First-principles data

Sc2ZnN in Cmcm, (001) surface, 8.8 Å film / HISS / calculated E_gap: 0.00 eV
SrNi2Ge2 in I4/mmm, (101) surface, 11.5 Å film / r2SCAN meta-GGA / work function Φ: 4.41 eV
W8Nb in #139, (100) face, 19.0-Å-thick slab / BEEF-vdW / work function Φ: 4.58 eV
PbBa4At4 in #12 / HSE06 hybrid DFT / separation of the closest pair of atoms: 3.386 Å
YSc2Al in P4/mmm / r²SCAN+SOC / density of states within about 0.4 eV of the Fermi energy: 1.191 states/eV per atom
MoLa2O6 in #14, neutral Va_Mo defect, 36-atom simulation cell / HSE06 hybrid DFT / calculated max. energy gap near EF: 2.141 eV / calculated energy of the lowest unoccupied state relative to the highest occupied state: 2.141 eV / total spin magnetic moment of the cell: 6 μB / largest atomic spin magnetic moment: 0.938 μB; vs experiment: undoped MoLa2O6 (I-42m): band gap = 3.65 eV (powder, absorption edge from reflection spectrum)
SnMg3SrN4 in #8 / HSEsol / calculated minimum direct energy gap: 2.000 eV
ordered MoS1.5Te0.5 in #10 / rVV10 / compression modulus: 51 GPa
Ti5AlPb2 in I4/mcm, (100) surface, 10.6 Å film / DFT-LDA (remark: doubtful: it includes the strain energy of another functional's geometry) / specific surface energy: 1.76 J m-2
Zn6Au8Pd in #148 / SevenNet-0 (machine-learned potential) / wavenumber of the lowest-lying optical phonon at the Brillouin zone centre (negative if imaginary): 17.80 cm^-1
AlPdPt in #62, Si_Al defect, 1/8 substitution / DFT (PBEsol) / substitutional energy: 0.52 eV
WYO4 in #15, Ba_Y defect, 1/4 substitution / DFT (PBEsol) (remark: doubtful: this method may have relaxed the cell to another structure than the given one) / density of states within about 0.4 eV of the Fermi energy: 0.430 states/eV per atom
P2WO8 in #12, Si_P defect (site 2 of 2), 1/8 substitution / GW (G₀W₀@r²SCAN) (remark: doubtful) / calculated max. energy gap near EF: 3.137 eV
rock-salt ThN, (001) face, 15.4-Å-thick slab / PET-OMat-S (machine-learned potential) / specific surface energy: 0.95 J m-2
Sc2S3 in #15, (010) face, 21.7-Å-thick slab / WC / calculated minimum direct energy gap: 1.110 eV; vs experiment: bulk Sc2S3 (Fddd): band gap = 2.78 eV
AuCa2Sr in #99, (110) face, 8.0-Å-thick slab / r2SCAN meta-GGA / density of states within about 0.2 eV of the Fermi energy: 0.903 states/eV per atom
Sn4AgPd in #123, (101) face, 7.6-Å-thick slab / DFT (PBEsol) / work function Φ: 4.20 eV
Bi3PtNi in #11 / HSE06 hybrid DFT / enthalpy of formation: -0.15 eV atom⁻¹
AuCoF6 in P-1, sheet, 2 layers / rMS-RPBEl / largest atomic spin magnetic moment: 3.076 μB
AlCo2W in #123, (110) face, 9.6-Å-thick slab / MACE-MPA-0 (machine-learned potential) / specific surface energy: 2.54 J m-2
RuV15 in #221, neutral C_i defect, 32-atom simulation cell / HSE06 hybrid DFT / density of states within about 0.4 eV of the Fermi energy: 0.975 states/eV per atom
GaBiO3 in #14, (001) face, 3.8-Å-thick slab / r2SCAN meta-GGA / specific surface energy: 0.40 J m-2
Ni2Pt3Fe4Mn in #12, Cu_Ni defect, 1/6 substitution / BEEF-vdW (remark: doubtful: it includes the strain energy of another functional's geometry) / substitutional energy: 0.30 eV
Pt5In in C2/m, (010) surface, 8.5 Å film / r2SCAN meta-GGA / specific surface energy: 2.01 J m-2